Computed values

Compound; Space group; Case; Functional; Remark; Result; lab value
Cd1 S2 Te1 Zn2 (11-20) surface; P3m1; 4.1 Å thick film; HISS; -; electron affinity 3.0 eV; -
beta-RbCrCl3 (100) surface; -; 6.0 Å thick film; r2SCAN+rVV10; not the ground state; magnetic moment per atom 0.8 μ_B/atom; -
Heusler Co2MnGa; Fm-3m; -; r2SCAN+rVV10; -; "N(E) within ~0.4 eV of E_F 0.763 states/eV per atom; spin polarization P close to the Fermi level 11.40 %; highest spin magnetic moment among all atomic sites 2.974 μ_B"; ordered moment = 3 μB (L21, for Mn)
monoclinic HfO2 (100) surface; P2_1/c; 15.1 Å thick film; sX-LDA; -; calculated minimum direct band gap 4.883 eV; bulk HfO2 (monoclinic, P21/c): smallest direct gap = 5.61 eV (powder, 300 K, diffuse reflectance)